Simulation summary

| Crystal | Space group | Case | Functional | Remark | Result | experiment |
|---|---|---|---|---|---|---|
| digallium pentatelluride (Ga2Te5) | I4/m | substitutional Nb impurity at the Ga site (Nb(Ga)), dopant: Nb, 6.25% | DD-r2SCANH | - | calculated maximum gap around the Fermi energy 1.101 eV; calculated electronic gap between occupied and empty levels 1.101 eV; total spin magnetic moment of the cell 2 μB; highest spin moment of any atom 1.426 μB | Ga2Te5 (I4/m): smallest direct gap = 1.36 eV (film, optical absorption corrected for scattering) |
| Cu4CoSnSiS7 | P1 | - | HSE06 | not the ground state | calculated band gap 1.72 eV | - |
| Ti5MnIr6 | Immm | V substituting for Ti (next to 8 Ir), 1 in 10 | r2SCAN | - | near-Fermi-level density of states (DOS, window half-width ≈ 0.4 eV) 0.623 states/eV per atom; spin polarisation in the vicinity of the Fermi level -11.38 %; total spin magnetic moment of the cell 5.817 μB; highest spin moment of any atom 3.833 μB | - |
| BeZn3SeTe3 | Cm | - | PBEsol | - | volume 25.0 Å³ per atom | - |
| RbMgIrCl6 | P312 | neutral missing Cl atom (v(Cl)), vs. pure elements, 27 atoms/cell | HSE06 | doubtful: it includes the strain energy of another functional's geometry | formation energy 2.74 eV | - |
| In8Sn3 | C2/m | (100) surface, 10.2 Å film | HSE06 | - | workfunction 3.85 eV | - |
| WTiO4 | I-4m2 | - | r2SCAN | - | unit-cell parameter a 3.902 Å; c 8.617 Å | - |
| Cu2CrSe4 | P-42m | substitutional vanadium impurity at the Cr site, 1 out of 4 | PET-OMat-S (machine-learned potential) | doubtful: it includes the strain energy of another functional's geometry | substitutional energy -1.06 eV | - |
| MnBiSe2I | C2/m | substitutional Sb impurity at the Bi site (Sb(Bi)), 1 out of 6 | r2SCAN+rVV10 | not the ground state | total spin magnetic moment of the cell 30 μB; highest spin moment of any atom 4.584 μB | - |
| ZrTi6Sb6 | P6/mmm | - | r2SCAN | - | unit-cell parameter a 5.676 Å; c 9.308 Å; ρ 7.091 g/cm³; average nearest-neighbor distance 2.852 Å; minimum nearest-neighbour distance 2.833 Å | - |
| YCo2Ge2 | P4/nmm | (100)-oriented surface, slab thickness = 6.0 Å | r2SCAN+rVV10 | - | near-Fermi-level density of states (DOS, window half-width ≈ 0.2 eV) 0.621 states/eV per atom | - |
| ScZr2Au6 | C2/m | (100)-oriented surface, slab thickness = 8.6 Å | r2SCAN | - | average nearest-neighbor distance 2.754 Å; height difference between the highest and lowest nuclei in the film 7.844 Å; minimum nearest-neighbour distance 2.711 Å | - |